Calculated properties

Pb₂HfNbO₆ [P4/mmm] by GGA-PBE → formation energy -2.26 eV/atom
BaSrSn [Imm2] by MACE-MPA-0 (machine-learned potential) → Hill-averaged shear modulus G_H 13.11 GPa, E_VRH 32.69 GPa
Ru2FeNi [C2/m], +2.4% biaxial strain in the (001) plane by MACE-MPA-0 (machine-learned potential) → strain energy 14.28 meV per atom, direction-averaged in-plane stress σ_ip (positive for tension) 7.237 GPa
ordered Hf₀.₈Zr₀.₂N [I4/mmm], +2% (001) biaxial strain by PET-MAD-S 1.6 (machine-learned potential) → strain energy 15.42 meV per atom, direction-averaged in-plane stress σ_ip (positive for tension) 10.01 GPa
YBi₂FeO₆ [R3] by PBE0 → calculated band gap 3.94 eV
CoNi₃Si₈ [Pmmm], +2% biaxial (001) strain at constant perpendicular cell length by r²SCAN → N(E) within ~0.4 eV of E_F 0.180 states/eV per atom, strain energy 12.14 meV per atom, direction-averaged in-plane stress σ_ip (positive for tension) 7.188 GPa
GaAl3O6 [R3], -1.5% biaxial strain in the (0001) plane by MACE-MPA-0 (machine-learned potential) → lowest optical-branch frequency at the BZ center (negative for an imaginary mode) 215.7 cm-1
Pb₂SnI₆ [P3m1], +1.5% (0001) biaxial strain by MS2 (remark: doubtful) → hole effective mass (harmonic mean over directions) 1.356 m₀
TiSiO₄ (titanium orthosilicate) [P2₁] by rigid-ion Morse (force field) → atomic volume 20.0 Å^3/atom
K₂CuF₄ (potassium tetrafluorocuprate(II)) [Fmmm] by GGA-PBEsol (remark: not the ground state) → maximum local spin moment 0.390 Bohr magnetons
ordered W₀.₅Mo₀.₅S₂ [P-6m2] by GW (G0W0 from LDA) → calculated band gap 1.36 eV; vs measured: W0.5Mo0.5S2 (alloy, P63/mmc): band gap = 1.4 eV (photoluminescence at ambient conditions)
rock-salt zinc(II) oxide [Fm-3m] by SevenNet-l3i5 (machine-learned potential) → longitudinal wave velocity of the polycrystalline aggregate 6.165 km s⁻¹, polycrystalline transverse sound velocity 3.011 km s⁻¹, Debye temperature from elastic wave velocities 464.3 K; vs measured: ZnO (P63mc): transverse speed of sound = 2.945 km/s (300 K); ZnO (hexagonal, point group 6mm, P63mc): longitudinal speed of sound = 6400 m/s (single crystal, extensional mode); ZnO (wurtzite, P63mc): Debye temperature = 416 K (calorimetric, low-temperature limit)
ordered Sc₀.₅Al₀.₅N [R-3m], -1% (11-20) biaxial strain by vdW-DF-cx → calculated minimum direct band gap 2.563 eV
fluorite-type nickel disilicide by r²SCAN → atomic volume 13.1 Å^3/atom; vs measured: volume = 13.17 Å³/atom (diffraction)
ZrNiSi₂ [Pmn2₁], +0.75% (100) biaxial strain by GGA-PBE → atomic volume 14.6 Å^3/atom
Ga2AlBSb4 [Pm] by MACE-MPA-0 (machine-learned potential) → Hill-averaged shear modulus G_H 26.18 GPa, E_VRH 68.22 GPa
Cu₂CrO₄ [C2/c] by GGA-PBEsol (remark: doubtful: it relaxed to a cell whose proportions differ from the given one's by over 8%) → atomic volume 10.0 Å^3/atom
ordered InCl₀.₅I₀.₅ [P4/mmm] by MACE-MPA-0 (machine-learned potential) → elastic stiffness coefficient c44 2.76 GPa, ν_VRH 0.353
Mg₃Zn₃S₅Se [P3m1], -2.25% uniaxial deformation along [11-20], cell otherwise fixed by GGA-PBE → calculated minimum direct band gap 1.718 eV
InGaPAs [R3m], -0.75% (0001) biaxial strain by GGA-PBE → lattice parameter a 4.110 Å, length of lattice vector c 20.35 Å, volumetric mass density 4.860 g/cm^3, mean distance to the closest neighbouring atom 2.454 Å, min. P–1NN distance 2.380 Å, longest P bond length in the first coordination shell 2.544 Å
Mn₃Co₃Sn₂ [Amm2], -2% (001) biaxial strain by r²SCAN → calculated band gap 0.00 eV
AlZn [P-6m2] by GGA-PBEsol (remark: without LO-TO splitting) → highest-frequency Γ mode without LO–TO splitting 234 cm-1
ordered Hg₀.₅Zn₀.₅Se [P3m1] by PET-OMat-S (machine-learned potential) → Hill-averaged shear modulus G_H 18.73 GPa, E_VRH 49.64 GPa, elastic stiffness coefficient c11 70.00 GPa, elastic stiffness coefficient c12 36.72 GPa, elastic stiffness coefficient c13 30.72 GPa, elastic stiffness coefficient c33 91.47 GPa
SbVSe₄, two-dimensional structure by GGA-PBEsol → N(E) within ~0.2 eV of E_F 0.509 states/eV per atom, maximum local spin moment 0.324 Bohr magnetons
WPt [P4/mmm], uniaxial [110] strain of -3% by EAM (force field) → lowest optical-branch frequency at the BZ center (negative for an imaginary mode) 72.67 cm-1
Zr2Nb3CN4 [Immm], on the lattice of Ti2Nb3CN4 by GGA-PBEsol → N(E) within ~0.2 eV of E_F 0.362 states/eV per atom
ordered MgTe₀.₅Se₀.₅ [P-6m2] by GGA-PBEsol → lowest optical-branch frequency at the BZ center (negative for an imaginary mode) 105.8 cm-1
Zr₄AlCd [P-6m2] by GGA-PBEsol → N(E) within ~0.2 eV of E_F 0.857 states/eV per atom
Sc₃RuC₄ [Immm], -2% (001) biaxial strain by GGA-PBEsol → N(E) within ~0.2 eV of E_F 0.340 states/eV per atom, strain energy 12.39 meV per atom, direction-averaged in-plane stress σ_ip (positive for tension) -9.161 GPa
ordered Hf₀.₂₅Zr₀.₇₅N [C2/m], uniaxial [010] strain of +1.6% by r²SCAN → N(E) within ~0.2 eV of E_F 0.308 states/eV per atom, strain energy 3.407 meV per atom, uniaxial tensile stress (negative in compression) 5.754 GPa
Ti₂NF₂Cl [Pmmm], uniaxial [010] strain of -1% by GGA-PBEsol → longest F bond length in the first coordination shell 1.945 Å, average strain perpendicular to the loading direction 0.106 %
Ge₃C₂ [Imm2] by SevenNet-0 (machine-learned potential) (remark: doubtful: it includes the strain energy of another functional's geometry) → formation energy 0.65 eV/atom